Simulation summary

Ge$_{2}$ZrNbO$_{6}$ in P4/mmm / SevenNet-0 (machine-learned potential) (remark: without LO-TO splitting) / highest zone-center phonon frequency: 762 cm-1
ScNbO$_{4}$ (scandium orthoniobate) in Pmc2$_{1}$ / MACE-MPA-0 (machine-learned potential) (remark: without LO-TO splitting) / highest zone-center phonon frequency: 706 cm-1
PbSnO$_{3}$ (lead metastannate) in Pm$\bar{3}$m, on the lattice of PbTiO3 / GGA-PBE (remark: without LO-TO splitting) / highest zone-center phonon frequency: 809 cm-1
NaInO$_{2}$ (sodium indate) in R$\bar{3}$m, on the lattice of AgInO2 / SevenNet-0 (machine-learned potential) (remark: without LO-TO splitting) / highest zone-center phonon frequency: 520 cm-1
β-GaS in P63/mmc / PBE+D3(BJ) (remark: without LO-TO splitting) / highest zone-center phonon frequency: 369 cm-1; vs expt.: highest zone-centre phonon 359.9 cm⁻¹ (β, 298 K, A1g mode, Raman)
Mg$_{10}$AlAs (magnesium aluminum arsenide) in Amm2 / MACE-MPA-0 (machine-learned potential) (remark: without LO-TO splitting) / highest zone-center phonon frequency: 232 cm-1
ZrV$_{3}$Si$_{4}$ (zirconium vanadium silicide) in Pm / PET-MAD-S 1.6 (machine-learned potential) (remark: without LO-TO splitting) / highest zone-center phonon frequency: 486 cm-1
ZnO (zinc monoxide) / CHGNet 0.3.0 (machine-learned potential) (remark: without LO-TO splitting) / highest zone-center phonon frequency: 473 cm-1; vs expt.: highest zone-centre phonon 552 cm⁻¹ (the silent B1 mode, at 10 K, by inelastic neutron scattering, on a single crystal)
WSSe in P$\bar{6}$m2, -1% biaxial strain in the (0001) plane / PBE+D3(BJ) (remark: without LO-TO splitting) / highest zone-center phonon frequency: 429 cm-1; vs expt.: WSSe (P3m1): highest zone-centre phonon 422 cm⁻¹ (film, 1 layer, 10 K, Raman)
CdHgSbCl in P3m1 / MACE-MPA-0 (machine-learned potential) (remark: without LO-TO splitting) / highest zone-center phonon frequency: 160 cm-1
α-tin(II) oxide in P4/nmm, +2.4% biaxial strain in the (001) plane / PBE+D3(BJ) (remark: without LO-TO splitting) / highest zone-center phonon frequency: 409 cm-1
Mg4SnN4 in P-43m / GGA-PBEsol (remark: without LO-TO splitting) / highest zone-center phonon frequency: 607 cm-1